Computed values

| formula | symmetry | system | functional | remark | result | expt. |
|---|---|---|---|---|---|---|
| enargite Cu3AsS4 | - | gold atom occupying an arsenic lattice site, 1 of 4 replaced | HSE06 | - | calculated max. energy gap near EF 0.208 eV; calculated HOMO-LUMO gap 0.000 eV | undoped Cu3AsS4 (Pmn21): band gap = 1.24 eV |
| enargite-type copper(I) tetrathiophosphate | - | antimony atom occupying a sulfur lattice site (site 2 of 3), doped with 12.5% antimony | HSE06 | - | calculated max. energy gap near EF 0.317 eV; calculated HOMO-LUMO gap 0.000 eV | - |
| Al5P2As3 | C2 | - | PBEsol | - | calculated max. energy gap near EF 1.349 eV; calculated HOMO-LUMO gap 1.349 eV | - |
| AlGa2N3 | C222_1 | neutral gallium vacancy (site 1 of 2), supercell size: 48 atoms | PBEsol | - | calculated max. energy gap near EF 1.810 eV; calculated HOMO-LUMO gap 0.583 eV | AlGa2N3 (alloy, P63mc): band gap = 4.09 eV (film, photoluminescence peak) |
| NiC4N2H8O4 | C2/m | chlorine atom occupying an oxygen lattice site, 1 of 8 replaced | PBE0 | - | calculated max. energy gap near EF 2.968 eV; calculated HOMO-LUMO gap 2.968 eV; total spin magnetic moment of the cell 5 Bohr magnetons; maximum local spin moment 1.733 Bohr magnetons | - |
| Hg3Cd4S6Se | Cm | - | r2SCAN | - | calculated max. energy gap near EF 0.547 eV; calculated HOMO-LUMO gap 0.547 eV | - |
| Sn3ZnMgO8 | Cm | neutral tin self-interstitial, supercell size: 26 atoms | HSE06 | - | calculated max. energy gap near EF 2.059 eV; calculated HOMO-LUMO gap 2.059 eV | - |
| Al3InSc3N7 | Cm | - | HSE06 | - | calculated max. energy gap near EF 2.614 eV; calculated HOMO-LUMO gap 2.614 eV | - |
| ZnHgS2 | Pmc2_1 | cadmium atom occupying a mercury lattice site, doped with 12.5% cadmium | DSH | - | calculated max. energy gap near EF 2.096 eV; calculated HOMO-LUMO gap 2.096 eV | - |
| stannite ZnCu2GeTe4 | - | - | N12-SX | doubtful | calculated max. energy gap near EF 0.476 eV; calculated HOMO-LUMO gap 0.476 eV | - |
| B5P2AsSb2 | Imm2 | Te substituting for Sb (site 1 of 2), 1 in 10 | HSE06 | - | calculated max. energy gap near EF 1.114 eV; calculated HOMO-LUMO gap 0.000 eV | - |
| AgIn5Te8 | P-42m | - | HSE06 | - | calculated max. energy gap near EF 1.122 eV; calculated HOMO-LUMO gap 1.122 eV | band gap = 1.11 eV (optical) |